| compound | space group | case | functional | remark | result | observed |
|---|---|---|---|---|---|---|
| CaMgSn2P4 | I-4, no. 82 | - | PET-MAD-S 1.6+D3(BJ) (machine-learned potential) | without LO-TO splitting | highest-frequency Γ mode without LO–TO splitting 354 1/cm | - |
| KAgC2N2 | R-3m | - | r2SCAN | - | average volume per atom 23.1 Å³ per atom | KAgC2N2 (P-31c): volume 23.02 Å³/atom (diffraction) |
| Ga3As2Se | P-3m1, no. 164 | - | vdW-DF-cx | - | computed energy band gap 0.00 eV | - |
| Mn2PtAl3 | Pmmm, no. 47 | spins up-down-up-down | LDA | doubtful: it includes the strain energy of another functional's geometry | ΔE vs. the calculation with initially parallel spins -2.457 meV per Mn atom | - |
| HgMg3S2Te2 | R3m, no. 160 | - | r2SCAN | - | computed minimum direct band gap 0.730 eV | - |
| MnFeHfGa2 | I-4m2, no. 119 | - | HSE06 | - | net spin moment 1.33 μ_B/atom | - |
| ordered Ga2Te0.75Se0.25 | Amm2, no. 38 | - | PBEsol | - | E_f -0.07 eV atom⁻¹ | - |
| germanium carbide (GeC) | P63/mmc, no. 194 | -3.6% uniaxial strain along [0001] | rev-vdW-DF2 | - | average volume per atom 15.5 Å³ per atom | - |
| YCrPt6 | P4/mmm, no. 123 | - | LDA | without LO-TO splitting | highest-frequency Γ mode without LO–TO splitting 230 1/cm | - |
| CaLaIr4As4 | P4/mmm, no. 123 | - | EV93 | - | N(E) within ~0.2 eV of EF 0.494 states/eV per atom | - |
| Sc9Al3SO2 | P-3m1, no. 164 | - | PBEsol | - | average volume per atom 17.8 Å³ per atom | - |
| CrRu4 | I4/m, no. 87 | - | LDA | - | N(E) within ~0.2 eV of EF 1.230 states/eV per atom | - |
| Ba2WO5 | Pnma, no. 62 | +0.5% biaxial strain in the (001) plane | HSE06 | - | distance from Ba to its farthest first-shell neighbor 3.033 angstrom; lattice strain perpendicular to the (001) planes -0.354 % | - |
| AgCdAsS4 | I-4, no. 82 | - | PBEsol | - | E_f -0.19 eV atom⁻¹ | - |
| ordered FeSn0.8Si0.2 | P4/mmm, no. 123 | - | PBEsol | - | lowest zone-center optical phonon frequency (negative if imaginary) 40.03 1/cm | - |
| Y2Co5As2 | P4/mmm | - | HSEsol | - | computed energy band gap 0.00 eV | - |